{"formula": "SnGeSSe₃", "sg": "P2₁/m", "case": "isolated sheet, 2-layer", "xc": "r²SCAN+D3(BJ)-ATM", "calculated smallest direct gap [eV]": 0.592}
{"formula": "ZnSnO₃ (zinc tin trioxide)", "sg": "R32", "case": "neutral Zn self-interstitial (Znᵢ), periodic cell with 40 atoms", "xc": "B3LYP", "calculated widest gap near the Fermi level [eV]": 2.183, "calculated gap between filled and empty levels [eV]": 0.000, "observed": "undoped ZnSnO3 (R-3): optical gap 3.7 eV (at an unstated temperature, by optical absorption)"}